DFT results

| compound | symmetry | case | functional | remark | result | observed |
|---|---|---|---|---|---|---|
| C₂GeSi₃ | Cmc2₁, No. 36 | 4 GPa | PBEsol | - | atomic volume 12.7 Å³/atom | - |
| face-centered cubic Cd | - | - | RPBE | - | atomic volume 22.8 Å³/atom | Cd (P63/mmc): volume = 21.59 Å³/atom (diffraction) |
| IrO₆Sr₂Zr | P4/mmm, No. 123 | - | LDA | doubtful | magnetic moment 0.04 μB per atom | - |
| AlSe | C2/m | - | optB88-vdW | - | theoretical min. direct gap 2.345 eV | - |
| K2TaNbO6 | Pm | - | MACE-MPA-0 (machine-learned potential) | - | atomic volume 13.4 Å³/atom | - |
| Al3AsSb2 | P3m1 | - | GW (G0W0 from LDA) | - | theoretical bandgap energy 0.65 eV | - |
| GaN | - | biaxially strained by -3% in the (112̄0) plane | PBE | - | length of lattice vector a 3.163 Å; unit cell dimension c 5.084 Å; ρ_calc 6.159 g/cm³; average nearest-neighbor distance 1.937 Å; smallest first-neighbour distance of gallium 1.937 Å; longest center-to-vertex distance in the Ga coordination polyhedron 1.951 Å | unstrained GaN (P63mc): a = 3.189, c = 5.186 Å (300 K); unstrained GaN (wurtzite, P63mc): density = 6.15 g/cm³ |
| AsGa | - | - | PBEsol+D3(BJ) | - | Hill-averaged Poisson ratio 0.245; Vickers hardness (empirical model) 6.662 GPa; polycrystalline longitudinal sound velocity 4.899 km s⁻¹; aggregate shear-wave velocity VS 2.845 km s⁻¹; Debye temperature from elastic wave velocities 335.3 K | Poisson's ratio = 0.29 (sphalerite), Knoop hardness = 7.35 GPa (Knoop microindentation), longitudinal speed of sound = 5.2 km/s (293 K), transverse speed of sound = 3.35 km/s (300 K), Debye temperature = 350 K |
| Ge₃Si | P4̄m2, No. 115 | biaxially strained by +3.6% in the (001) plane | r2SCAN | without LO-TO splitting | ω_max(Γ) 382 cm^-1 | - |
| Zr5Al2C3 | R-3m | -3% biaxial strain in the (0001) plane | PBEsol | - | electronic density of states near the Fermi level (within about 0.2 eV) 0.341 states/eV per atom; energy relative to the unstrained structure 32.82 meV/atom; mean in-plane stress σ∥ (positive = tensile) -11.02 GPa | - |
| w-BN | - | biaxially strained by +2% in the (101̄0) plane | PBE | - | energy relative to the unstrained structure 14.26 meV/atom; mean in-plane stress σ∥ (positive = tensile) 18.38 GPa | - |
| Sr2HfSnO6 | P4/m | - | MACE-MPA-0 (machine-learned potential) | - | atomic volume 13.8 Å³/atom | - |
| Hf₂NbO₈Zr | R3m, No. 160 | - | SevenNet-0 (machine-learned potential) | - | atomic volume 10.9 Å³/atom | - |
| AlGaN₂ | C2/m, No. 12 | - | rev-vdW-DF2 | - | atomic volume 15.5 Å³/atom | - |
| Ba₂O₆RuSn | Fm3̄m, No. 225 | - | PBEsol | - | theoretical bandgap energy 0.00 eV | - |
| Ca2Cr2O5 | Pbam | +2% biaxial strain in the (001) plane | PBEsol | not the ground state | atomic volume 11.6 Å³/atom | - |
| Br₄HgZn | - | 2D form | LDA | - | reciprocal of the direction-averaged inverse hole effective mass 0.728 mₑ | - |
| LuYO3 | P3m1 | on the lattice of LaYO3 | MACE-MPA-0+D3(BJ) (machine-learned potential) | - | lowest ω_opt(Γ) (< 0 if imaginary) 73.06 cm^-1 | - |
| Ga3AlN4 | P3m1 | - | HSE06@PBE | - | theoretical min. direct gap 3.647 eV | Ga3AlN4 (alloy, P63mc): band gap = 3.95 eV (film, 106 nm, 300 K, spectroscopic ellipsometry) |
| FeO₃Si | C2/c, No. 15 | spin-polarized, FM | PBEsol | - | length of lattice vector a 10.14 Å; lattice constant b 8.757 Å; unit cell dimension c 5.287 Å; ρ_calc 3.996 g/cm³; average nearest-neighbor distance 1.706 Å; angle between the a and c axes of the conventional cell 111.0 degrees | FeO3Si (ferrosilite, Pbca): density = 3.998 g/cm³ (at STP) |
| ZrS2 | P21/c | -0.75% uniaxial strain along [001] | GFN1-xTB (tight binding) | - | atomic volume 21.0 Å³/atom | - |
| PbHgS2 | I4/mcm | - | r2SCAN | - | reciprocal of the direction-averaged inverse hole effective mass 0.386 mₑ | - |
| Se₃SiZn | Cm, No. 8 | - | rVV10 | - | E_f -0.34 eV atom⁻¹ | - |
| Sb2TaNbTe8 | - | sheet | PBEsol | doubtful | vacuum work function 4.36 eV | - |
| GaIn₃O₆ | R3, No. 146 | biaxially strained by +1.5% in the (0001) plane | PBEsol | - | electron effective mass m* 0.16 mₑ | - |
| AgRu | Pmma | - | PBEsol | - | electronic density of states near the Fermi level (within about 0.4 eV) 0.966 states/eV per atom; energy difference ΔE with respect to the P6̄m2 ordered configuration -27.96 meV/atom | - |
| Co₄Mn₃P₄W | Pm, No. 6 | biaxially strained by +1.5% in the (100) plane | PBEsol | - | magnetic moment 0.84 μB per atom | - |
| InLuO₇Si₂ | C2, No. 5 | - | MACE-MPA-0 (machine-learned potential) | without LO-TO splitting | ω_max(Γ) 1076 cm^-1 | - |
| AlAs₄Ga₆P₃ | R3m, No. 160 | biaxially strained by +2% in the (0001) plane | PBEsol | - | reciprocal of the direction-averaged inverse hole effective mass 0.145 mₑ; energy relative to the unstrained structure 8.603 meV/atom; mean in-plane stress σ∥ (positive = tensile) 3.203 GPa | - |
| Au₄Ga₄SSe₆Te | Amm2, No. 38 | - | PET-MAD-S 1.6 (machine-learned potential) | - | atomic volume 36.2 Å³/atom | - |
| Cd3SeTe2 | P3m1 | - | GLLB-SC | - | theoretical min. direct gap 0.958 eV | - |
| BaHfO₆SrTi | F4̄3m, No. 216 | - | PBE | - | E_f -3.19 eV atom⁻¹ | - |